DFT results

- AlB₂ (P6/mmm), (0001) biaxial strain, ε∥ = -4.5%, ε⊥ = 0: DFT (PBEsol) DOS within ~0.2 eV of EF 0.123 states/eV per atom, strain energy per atom 77.98 meV atom⁻¹, average of the two in-plane principal stresses (tension taken as positive) -35.60 GPa
- KNaTaNbO₆ (Pmmm): DFT (PBEsol) lowest q = 0 optical phonon frequency ν_opt (minus sign if imaginary) -81.96 1/cm
- Pb₄GeCSn₂ (Pm): DFT (PBEsol) DOS within ~0.2 eV of EF 0.398 states/eV per atom
- ZrNb₂N₃ (P-3m1), P = 4 GPa: DFT (PBEsol) a 3.124 Å, cell parameter along the c axis 7.630 Å, density ρ 8.215 g/cc, ⟨dNN⟩ 2.199 Å, shortest bond length from Nb to its first coordination sphere 2.190 Å, longest Nb–X distance (X = first-shell neighbor) 2.191 Å
- CuGaS2 (P4/mmm): CHGNet 0.3.0 (machine-learned potential) volume per atom 16.5 Å^3/atom [experiment: CuGaS2 (I-42d): volume 18.72 Å³/atom (diffraction)]
- Fe₃CoNi₈ (P2/m), (010)-plane biaxial strain: +3%: DFT-LDA magnetic moment 1.22 μB/atom
- LaHg2 (P6/mmm), -3% biaxial strain in the (0001) plane: DFT (PBEsol) (remark: without LO-TO splitting) ω_max(Γ) 137 1/cm
- Pb₂ZrSnO₆ (Cm), (001)-plane biaxial strain: +1.2%: LAK electron band mass 0.36 m0
- ordered InP₀.₈As₀.₂ (I-4): DFT (PBEsol) lowest q = 0 optical phonon frequency ν_opt (minus sign if imaginary) 66.81 1/cm
- HgBr (I4/mmm), -0.8% axial strain in the [100] direction: r2SCAN+D3(BJ) electron band mass 0.35 m0
- σ-Ta₂Al, uniaxial [110] strain of +1%, laterally clamped: DFT (PBEsol) ⟨dNN⟩ 2.650 Å, shortest bond length from Ta to its first coordination sphere 2.563 Å, longest Ta–X distance (X = first-shell neighbor) 3.309 Å
- PtNiGe₂ (P2₁/c), -2.4% axial strain in the [001] direction: DFT (PBEsol) volume per atom 14.6 Å^3/atom
- NbTi₃Si₃Ge (Pm): LAK DOS within ~0.2 eV of EF 0.514 states/eV per atom
- VNiSi (F-43m): SevenNet-l3i5 (machine-learned potential) volume per atom 13.7 Å^3/atom
- bronze-phase TiO₂: DFT (PBEsol) electron band mass 2.00 m0 [experiment: TiO2 (anatase, I41/amd): electron mass 1 m_e (approximate)]
- T2-phase NaNbO₃, (100)-plane biaxial strain: +0.5%: PET-OMAD-S+D3(BJ) (machine-learned potential) strain energy per atom 0.665 meV atom⁻¹, average of the two in-plane principal stresses (tension taken as positive) 1.779 GPa